Simulation summary

AgLi2LaBi2 (P-3m1) / MACE-MPA-0 (machine-learned potential) / ΔE_f -0.60 eV/atom
RbGeCl3 (R-3) / hybrid DFT (HSE06) / computed energy gap 5.15 eV [measured: RbGeCl3 (P21/m): optical gap 3.9 eV (powder, UV-visible absorption edge)]